Simulation summary

According to HSE06 hybrid DFT, Cd2As3I (C2/c) has a theoretical Eg (direct) of 1.85 eV. At the DFT (PBE) level, half-Heusler TiPtGe shows a theoretical Eg (direct) of 1.73 eV. According to HSE06 hybrid DFT, Rb7Br9 (P2/m) has a theoretical Eg (direct) of 3.17 eV. According to HSE06 hybrid DFT, Rb3Au2Br (I4/mmm) has a theoretical Eg (direct) of 3.20 eV. At the HSE06 hybrid DFT level, Ag3F8 (P21/c) shows a theoretical Eg (direct) of 1.96 eV. According to HSEsol, CdCl2 (P-3m1) has a theoretical Eg (direct) of 5.11 eV and a mass density of 3.83 g/cm3. In experiments on CdCl2 (R-3m), the band gap is 6.4 eV (single crystal, near-normal-incidence reflectance). In experiments on CdCl2 (hexagonal, R-3m), the density is 4.047 g/cm³ (298 K). At the HSE06 hybrid DFT level, ordered Cs0.75K0.25O (Pm) shows a theoretical Eg (direct) of 3.13 eV. According to HSE06 hybrid DFT, YAg2BiSe4 (P3m1) has a theoretical Eg (direct) of 1.41 eV. According to r2SCAN meta-GGA, NaTcO(AsO4) (Pnma) has a theoretical Eg (direct) of 1.52 eV. According to r2SCAN+rVV10, CsAl2F7 (Pmma) has a theoretical Eg (direct) of 7.69 eV. According to r2SCAN meta-GGA, K5Cu4O9 (Immm) has a theoretical Eg (direct) of 1.18 eV. According to HSE06 hybrid DFT, CsYO2 (P6_3/mmc) has a theoretical Eg (direct) of 4.52 eV. At the PBE0 level, Ba3Mg2(CO3)4(C2O4) (C2) shows a theoretical Eg (direct) of 6.28 eV, a mass density of 3.80 g/cm3 and a decomposition energy ΔEd (compound minus competing phases) of 43 meV atom⁻¹. According to DFT (PBE), LiMgAlAs2 (P3m1) has a theoretical Eg (direct) of 0.67 eV. According to HSE06 hybrid DFT, KSbB2O6 (Cc) has a theoretical Eg (direct) of 5.24 eV. According to HSE06 hybrid DFT, K2Be(SO4)2 (P3) has a theoretical Eg (direct) of 6.47 eV, a mass density of 2.29 g/cm3 and a decomposition energy ΔEd (compound minus competing phases) of 67 meV atom⁻¹. According to r2SCANh, Cs2GeIF5 (P2) has a theoretical Eg (direct) of 3.85 eV, a mass density of 3.66 g/cm3 and a decomposition energy ΔEd (compound minus competing phases) of 80 meV atom⁻¹. According to r2SCAN+U, BeCr2O7 (I-4) has a theoretical Eg (direct) of 2.81 eV. According to HSE06 hybrid DFT, Ag2BaSiS4 (I-42m) has a theoretical Eg (direct) of 2.58 eV. Measurements on it find a smallest direct gap of 2.7 eV (powder, diffuse reflectance). According to r2SCANh, ilmenite-type NaNbO3 (R-3) has a theoretical Eg (direct) of 5.50 eV, a mass density of 4.28 g/cm3 and a decomposition energy ΔEd (compound minus competing phases) of -49 meV atom⁻¹. When NaNbO3 (Pbcm) is measured, the smallest direct gap is 4.45 eV (295 K, spectroscopic ellipsometry). When NaNbO3 (orthorhombic, Pbcm) is measured, the density is 4.55 g/cm³. At the HSE06 hybrid DFT level, NiSe2I2Br4 (P-1) shows a theoretical Eg (direct) of 2.26 eV. At the r2SCAN+U level, Y3Fe2O3(BO3)3 (R3) shows a theoretical Eg (direct) of 2.82 eV. According to r2SCAN+U, NiTeO3·H2O (Ama2) has a theoretical Eg (direct) of 3.36 eV. According to HSEsol, Na4SI2 (P-3m1) has a theoretical Eg (direct) of 3.72 eV, a mass density of 2.72 g/cm3 and a decomposition energy ΔEd (compound minus competing phases) of 105 meV atom⁻¹.